[r²SCAN] InKMo2O8 [No. 164]: V/N = 17.7 Å³/atom; vs measured: InKMo2O8 (Pnma): volume = 15.81 Å³/atom (diffraction)
[HSE] AlN2OTa [No. 99], at p = 10 GPa: V/N = 12.7 Å³/atom
[r²SCAN] PbPd2Sc2 [No. 127], +1.5% (110) biaxial strain: V/N = 19.8 Å³/atom
[r2SCAN+D3(BJ)-ATM] AlSnV6 [No. 148]: V/N = 14.2 Å³/atom
[HSE] Co2Ge3Nb3W [No. 38] (remark: doubtful): V/N = 15.1 Å³/atom
[GGA-PBEsol] cubic potassium manganese chloride, -3% (111) biaxial strain: V/N = 23.1 Å³/atom
[GGA-PBEsol] gamma-Ba4O9Ta2 [No. 176], uniaxial [1-100] strain of +2.4%: V/N = 17.6 Å³/atom; vs measured: unstrained Ba4O9Ta2 (P63/m): volume = 17.83 Å³/atom (diffraction)
[GGA-PBEsol] VFeCoRh [Pmmm]: V/N = 11.6 Å³/atom
[HSE12s] GaLi2Rh [No. 216]: V/N = 13.0 Å³/atom; vs measured: volume = 13.72 Å³/atom (diffraction)
[SevenNet-0 (machine-learned potential)] Mg2Hg3Te5 [I-4m2], +0.8% biaxial strain in the (001) plane: V/N = 36.2 Å³/atom
[r²SCAN] Ag3HfNaTe4 [No. 215], uniaxial [001] strain of +1.6%: V/N = 32.7 Å³/atom
[MACE-MPA-0 (machine-learned potential)] Cs3O4Rh [No. 139]: V/N = 24.2 Å³/atom
[PET-MAD-S 1.6 (machine-learned potential)] Cd6S2Se3Te [No. 6], uniaxial [001] strain of +0.8%: V/N = 28.7 Å³/atom
[MACE-MPA-0 (machine-learned potential)] Fe6PtNi [Fm-3m], +0.75% biaxial strain in the (110) plane: V/N = 12.4 Å³/atom
[r2SCAN+rVV10] TiNb4 [C2/m], +0.8% uniaxial strain along [100]: V/N = 17.7 Å³/atom
[MS-PBEl] CoPtNi3Al3 [P4mm]: V/N = 11.9 Å³/atom